PET-MAD-S 1.6 (machine-learned potential) gives Ga3Al3Sb3Bi2As (Cm) a volume per atom of 29 Å3/atom.
PBE gives Cd2Hg2SeTe3 (Cm) (+1.12% shear strain between [100] and [010]) an average nearest-neighbor distance of 2.791 Å, a shortest Hg–neighbor distance in the first coordination shell of 2.769 Å and a maximum distance from Hg to its first-shell neighbors of 2.862 Å.
PET-OMat-S (machine-learned potential) gives CuInV2O6 (P4/mmm) a minimum optical phonon frequency ω_min at the Γ point (imaginary modes negative) of -185.3 cm^-1.
LDA gives NaBaZrNbO6 (F-43m) an electron effective mass of 0.46 mₑ.
revPBE gives the lead cadmium selenide PbCd5Se6 (P3m1) (+1.2% biaxial strain in the (0001) plane) a calculated band-gap energy of 0.9 eV.
rVV10 predicts that ordered Ta0.5Nb0.5Bi (Imm2) has a formation energy from the elements of 0.5 eV atom⁻¹.
PBEsol gives the manganese oxide Mn3O4 (Fdd2) (-0.8% uniaxial strain along [001]) a calculated band-gap energy of 0.7 eV.
PBE+D3(BJ) predicts that ordered Ge0.75Si0.25O2 (R-3) (+0.8% uniaxial strain along [1-100]) (remark: doubtful) has an orientationally averaged effective hole mass (harmonic average) of 0.905 mₑ.
PBEsol predicts that ordered NaCl0.5Br0.5 (R-3m) has a Hill-averaged shear modulus GH of 13.50 GPa, a Young's modulus (Voigt–Reuss–Hill average) of 34.08 GPa, an elastic modulus C11 of 40.98 GPa, an elastic modulus C12 of 13.71 GPa and an elastic modulus C13 of 17.21 GPa.
PBEsol predicts that the vanadium molybdenum nitride VMoN2 (P-6m2) (-1% biaxial strain in the (0001) plane) has a strain along the (0001) plane normal of 0.540 %.
r²SCAN predicts that CdBe3S2Te2 (Cmm2) has an electron effective mass of 0.32 mₑ.
As measured, FePt3 (Pm-3m) has a volume of 14.42 Å³/atom (diffraction). SevenNet-0 (machine-learned potential) predicts that FePt3 intermetallic (P4/mmm) has a volume per atom of 15 Å3/atom.
PBE gives Al3PAs2 (Imm2) a formation energy from the elements of -0.5 eV atom⁻¹.
PET-OMAD-S (machine-learned potential) gives the niobium sulfide Nb2S5 (I4/mmm) (at 6 GPa) a volume per atom of 25 Å3/atom.
LDA gives CdI2-type PdTe2 (at 1 GPa) (remark: doubtful: it includes the strain energy of another functional's geometry) a H − H_pyrite of -44.54 meV/atom.
In experiments on unstrained CrSi2 (P6422), the volume is 12.02 Å³/atom (diffraction). PET-MAD-S 1.6 (machine-learned potential) gives C40 CrSi2 (-1.2% uniaxial strain along [0001]) a volume per atom of 12 Å3/atom.
PBE predicts that the hafnium titanium molybdenum nitride HfTi2MoN4 (P3m1) (at 4.5 GPa) has a density of electronic states g(E) within roughly 0.2 eV on either side of the Fermi level of 0.576 states/eV per atom.
LDA predicts that orthorhombic NbPO5 has a calculated direct band gap of 2.333 eV.
r²SCAN gives cubic In2Ge2O7 (+1.2% biaxial strain in the (001) plane) an electron effective mass of 0.21 mₑ.
PBEsol predicts that CdZn3S3Se (R3m) (+3% biaxial strain in the (0001) plane, other dimensions held) has a minimum optical phonon frequency ω_min at the Γ point (imaginary modes negative) of 65.09 cm^-1.
r²SCAN gives Hf4Sn2SiGeO16 (P-4m2) an electron effective mass of 0.51 mₑ.
PBE gives ZrAl2Sn (Pmm2) (remark: doubtful) a mean carrier speed at the Fermi energy of 4.814 10⁵ m/s.
LDA gives Ga2AlSbAs2 (Cm) an orientationally averaged effective hole mass (harmonic average) of 0.106 mₑ.
PBE predicts that ordered Si0.25Ge0.75 (P3m1) (+1% biaxial strain in the (0001) plane) has a strain-induced change in total energy of 2.294 meV/atom and a ⟨σ∥⟩ (tension positive) of 1.581 GPa.
r²SCAN gives Ga2PAs (P-4m2) (+1% biaxial strain in the (100) plane, other dimensions held) a minimum optical phonon frequency ω_min at the Γ point (imaginary modes negative) of 75.83 cm^-1, a one-third of the trace of the high-frequency dielectric tensor of 10.55 and a long-wavelength refractive index n∞ averaged over polarisation directions of 3.249.
MACE-MPA-0 (machine-learned potential) predicts that Ni6BPb2 (P-62m) has a minimum optical phonon frequency ω_min at the Γ point (imaginary modes negative) of 51.86 cm^-1.
When Sn (I41/amd) is measured, the volume is 27.06 Å³/atom (298 K, diffraction). SevenNet-0 (machine-learned potential) gives Sn (I4/mmm) a volume per atom of 39 Å3/atom.
PBE gives B2 AlNi a density of electronic states g(E) within roughly 0.2 eV on either side of the Fermi level of 0.420 states/eV per atom, a mean carrier speed at the Fermi energy of 7.333 10⁵ m/s, an orientationally averaged unscreened plasma frequency of 7.128 eV and an orientation-averaged ρλ product of 7.428 10⁻¹⁶ Ω m².
PBEsol predicts that the bismuth aluminum iron oxide Bi2AlFeO6 (R3) (on the lattice of Bi2RuFeO6) has a largest atomic spin magnetic moment of 3.870 Bohr magnetons.
PET-OMat-S (machine-learned potential) gives ordered Hf0.25Zr0.75N (P-6m2) (-1.5% biaxial strain in the (0001) plane) a strain-induced change in total energy of 9.209 meV/atom and a ⟨σ∥⟩ (tension positive) of -8.303 GPa.
PBEsol predicts that Sn2Ge5C (P3m1) has a density of electronic states g(E) within roughly 0.2 eV on either side of the Fermi level of 0.287 states/eV per atom.
r²SCAN gives CdZnTe2 (P3m1) a volume per atom of 32 Å3/atom.